First-principles data

* wolframite-type InVO4 (P2/c), +3% biaxial strain in the (001) plane: MACE-MPA-0 (machine-learned potential) average volume per atom 11.9 Å³ per atom [measured: unstrained InVO4 (Cmcm): volume 13.53 Å³/atom (diffraction)]
* bismuthinite (Bi2S3) (Pnma): rVV10 average volume per atom 26.0 Å³ per atom [measured: volume 25.35 Å³/atom (diffraction)]
* TiNbSi (I4/mmm, tetragonal): DFT-r2SCAN theoretical bandgap 0.00 eV
* InAg₂Lu (Fm3̄m, cubic), in the ScAg₂In lattice: DFT-HSE06 theoretical bandgap 0.00 eV
* Al₂Ag₂La (I4/mmm, tetragonal), in the LaAg₂Sn₂ lattice: r2SCAN+SOC density of states N(E) averaged over approximately EF ± 0.2 eV 0.790 states/eV per atom
* Au₅V (P2/m, monoclinic), biaxially strained by +1.5% in the (001) plane: optB88-vdW density of states N(E) averaged over approximately EF ± 0.4 eV 0.650 states/eV per atom, maximum local spin moment 2.652 μB
* InPt₂Zn (Pmm2, orthorhombic), in the MgPt₂In lattice: DFT-HSE06 (remark: without LO-TO splitting) maximum zone-center phonon frequency (no LO-TO splitting) 171 1/cm
* Al₅CuNbTi (P4/mmm, tetragonal): DFT-HSE06 density of states N(E) averaged over approximately EF ± 0.2 eV 0.479 states/eV per atom
* HfBaSb₂O₈ (C2/m, monoclinic): DFT-PBEsol Hill shear modulus 24.65 GPa, modulus of elasticity (Hill average) 60.71 GPa, Poisson's ratio (Voigt–Reuss–Hill average) 0.232, longitudinal sound velocity vl (polycrystalline) 3.545 km s⁻¹, transverse sound velocity vt of the polycrystalline aggregate 2.095 km s⁻¹
* Ag₂CuC₃N₃Se₃ (Cm, monoclinic): DFT-r2SCAN D_calc 3.523 g cm⁻³, average distance from each atom to its closest neighbor 1.563 Å, cell parameter a 7.498 Å, b-axis length 12.94 Å, cell length c 6.232 Å, conventional unit cell angle β 112.2 °
* RuMo (Pm3̄m, cubic): HSE12 net spin moment 0.80 μB per atom
* Sn₄Cu₂In (R3̄m, rhombohedral), biaxially strained by +1% in the (112̄0) plane: HSE12 density of states N(E) averaged over approximately EF ± 0.2 eV 0.318 states/eV per atom, ΔE vs. the undeformed cell 1.186 meV per atom, average in-plane stress (tensile positive) 0.566 GPa
* ZnAgMg₆ (I4/mmm, tetragonal): LDA (VWN) theoretical bandgap 0.00 eV
* RhIrMo₂ (P4/mmm, tetragonal), +2.4% biaxial strain in (001), no Poisson relaxation: DFT-r2SCAN average distance from each atom to its closest neighbor 2.779 Å, min. Mo–1NN distance 2.779 Å, distance from Mo to its farthest first-shell neighbor 2.807 Å
* Cu₂IrTi (P4/nmm, tetragonal): DFT-PBEsol (remark: doubtful: the cell is unstable against strain in DFT) second-order elastic constant C11 194.5 GPa, second-order elastic constant C12 227.1 GPa, second-order elastic constant C13 142.3 GPa, second-order elastic constant C33 301.5 GPa, second-order elastic constant C44 81.67 GPa
* IF₃ (iodine trifluoride) (Cmc2₁, orthorhombic): PBEsol+D3 (remark: doubtful) average volume per atom 16.2 Å³ per atom